First-principles data

When a (010) film of MgZnO2 (about 11 Å thick ({10-10} on the underlying hexagonal axes), with Cu for the outermost Mg) is calculated with PW91, the magnetization M is 0.09 Bohr magnetons per atom.

When MgCu2O3 (Pmmn) is calculated with revPBE+D3(BJ), the magnetization M is 0.06 Bohr magnetons per atom.

When InAlNiCo (I4/mmm, tetragonal) is calculated with RPBE, the magnetization M is 0.17 Bohr magnetons per atom.

When WNiPbSrO6 (F-43m, cubic) is calculated with WC, the magnetization M is 0.20 Bohr magnetons per atom.

We ran vdW-DF-C09 on an atomically thin sheet of SbVN2Cl2 (R3m, rhombohedral) (2 layers) and found that its magnetization M is 0.04 Bohr magnetons per atom.

When L10 GaMn (P4/mmm, tetragonal) is calculated with DFT-PBEsol, the magnetization M is 1.20 Bohr magnetons per atom.

We ran DFT-r2SCAN on the (110) surface of GdS (gadolinium monosulfide) (Fm-3m, cubic) (5.9 Å film) (remark: not the ground state) and found that its magnetization M is 3.72 Bohr magnetons per atom.

When the (11-20) surface of O3-type sodium chromium disulfide (3.5 Å film) is calculated with DFT-r2SCAN, the magnetization M is 0.75 Bohr magnetons per atom.

We ran DFT-r2SCAN on CoNiTi2O6 (R3) (remark: not the ground state) and found that its magnetization M is 0.50 Bohr magnetons per atom.

When the (111) surface of L12 Pd3Fe (4.5 Å film) is calculated with LDA (VWN), the magnetization M is 1.04 Bohr magnetons per atom.

When the (10-10) surface of RhCo (R-3m) (6.1 Å film) is calculated with vdW-DF-C09, the magnetization M is 1.20 Bohr magnetons per atom.

We ran DFT-PBE on a slab cut parallel to the (001) plane of GdN (gadolinium mononitride) (about 10 Å thick, with Ti for the outermost Gd) and found that its magnetization M is 1.78 Bohr magnetons per atom.

We ran DFT-PBEsol on the (010) surface of MnLi2O2F (Cc, monoclinic) (13.1 Å film) and found that its magnetization M is 0.67 Bohr magnetons per atom.

We ran DFT-PBEsol on Fe5Rh2Pd3 (P4/mmm) and found that its magnetization M is 1.68 Bohr magnetons per atom.

We ran DFT-PBE on Ti2FeO4 (Fd-3m, cubic) (remark: doubtful) and found that its magnetization M is 0.33 Bohr magnetons per atom.

When spherocobaltite (cobalt(II) carbonate) is calculated with DFT-PBE (remark: not the ground state), the magnetization M is 0.60 Bohr magnetons per atom.

We ran optB88-vdW+U on ilmenite cobalt(II) titanate and found that its magnetization M is 0.60 Bohr magnetons per atom.

When Heusler SnNi2V (Fm-3m, cubic) is calculated with SCAN, the magnetization M is 0.54 Bohr magnetons per atom.

We ran DFT-PBEsol on NiFe4 (C2/m, monoclinic) and found that its magnetization M is 2.06 Bohr magnetons per atom. In the lab, Fe0.8Ni0.2 (alloy) shows a saturation moment per atom of 2.22 μB.

When PtFeSr2O6 (P4/mmm, tetragonal) is calculated with PBE+U, the magnetization M is 0.53 Bohr magnetons per atom.

We ran DFT-PBE on the (111) surface of L12 PtFe3 (Pm-3m, cubic) (6.4 Å film) and found that its magnetization M is 2.21 Bohr magnetons per atom.

When hexagonal iron germanide (P6/mmm, hexagonal) is calculated with DFT (LDA), the magnetization M is 0.70 Bohr magnetons per atom. In the lab, FeGe (B20, P213) shows a saturation moment per atom of 0.5 μB (bulk, field-saturated helimagnet).

We ran DFT-PBEsol on the (101) surface of tetrataenite (FeNi) (8.2 Å film) and found that its magnetization M is 1.72 Bohr magnetons per atom.

We ran DFT-PBE on the (11-20) surface of IrCo (R-3m) (8.0 Å film) (remark: not the ground state) and found that its magnetization M is 0.94 Bohr magnetons per atom.

We ran DFT-PBEsol on the (11-20) surface of Fe2AsI (P-6m2, hexagonal) (7.5 Å film) and found that its magnetization M is 1.29 Bohr magnetons per atom.

When ordered Sr2Mo0.5W0.5CrO6 (I4/mmm, tetragonal) is calculated with DFT-PBE (remark: not the ground state), the magnetization M is 0.21 Bohr magnetons per atom.

We ran DFT-r2SCAN on Ni2Fe (I4/mmm, tetragonal) and found that its magnetization M is 1.41 Bohr magnetons per atom. Experimentally, Ni2Fe (alloy, Fm-3m) has a saturation moment per atom of 1.444 μB (2 K, SQUID).

When the (11-20) surface of PdNi2 (P-3m1) (4.0 Å film) is calculated with DFT-PBE, the magnetization M is 0.65 Bohr magnetons per atom.

When CsRbKCrF6 (F-43m) is calculated with PBEsol+U, the magnetization M is 0.30 Bohr magnetons per atom.

When B2 CoBe is calculated with DFT-PBEsol, the magnetization M is 0.19 Bohr magnetons per atom.

We ran rev-vdW-DF2 on an atomically thin sheet of tetragonal iron(II) telluride (1 layer) and found that its magnetization M is 0.93 Bohr magnetons per atom.

We ran DFT-PBEsol on CrCoSi2 (P21, monoclinic) and found that its magnetization M is 0.12 Bohr magnetons per atom.